First-principles data

1. MnVNP (Cc): PBEsol (remark: doubtful) heat of formation -0.61 eV atom⁻¹
2. monoclinic Cu3Ni3Sn2 (Pm, monoclinic): r2SCAN V/N 13.2 Å³ per atom
3. MgTa2O6 (P42/mnm): GLLB-SC calculated electronic band gap 5.31 eV [measured: optical gap = 4.28 eV (at an unstated temperature, from the absorption edge in transmission, on a single crystal)]
4. tetragonal SnO2 (tin dioxide) (P4_2/nmc, tetragonal): PBEsol (remark: doubtful) average nearest-neighbor distance 2.037 Å, average nearest-neighbor distance at the 4-coordinate Sn site 2.037 Å
5. AuCu3-type In3Y (Pm-3m, cubic): PET-OMAD-S (machine-learned potential) heat of formation -0.49 eV atom⁻¹
6. Li2ClBr (Amm2): PET-OMAD-S (machine-learned potential) V/N 19.5 Å³ per atom
7. tetragonal CrLu2O6V (P4/mmm, tetragonal), cell parameters taken from La2VCrO6: PBE calculated electronic band gap 0.00 eV
8. tetragonal AgCsO (I4/mmm, tetragonal): r2SCAN (remark: doubtful: it includes the strain energy of another functional's geometry) heat of formation -0.89 eV atom⁻¹
9. HfTa3C4 (Pm-3m), on the lattice of Ta3NbC4: PET-OMat-S (machine-learned potential) polycrystalline longitudinal sound velocity 6.370 km s⁻¹, polycrystalline transverse sound velocity 3.695 km s⁻¹, Debye temperature ΘD from the average sound velocity 544.4 K
10. trigonal AlN6Sc2Y3 (P3m1, trigonal): PBE lattice parameter a 3.300 Å, lattice parameter c 16.05 Å, crystallographic density Dx 5.130 g cm⁻³, average nearest-neighbor distance 2.305 Å, minimum first-shell coordination distance d_min of Y 2.384 Å, distance from Y to its farthest first-shell neighbor 2.399 Å
11. monoclinic Ni2PtSi4Ti (Pm, monoclinic), +1.6% equibiaxial strain in (001), other strain components zero: PBE average nearest-neighbor distance 2.380 Å, minimum first-shell coordination distance d_min of Ni 2.306 Å, distance from Ni to its farthest first-shell neighbor 2.720 Å
12. Y6ScInN8 (R-3m): r²SCAN+rVV10 calculated smallest direct gap 1.274 eV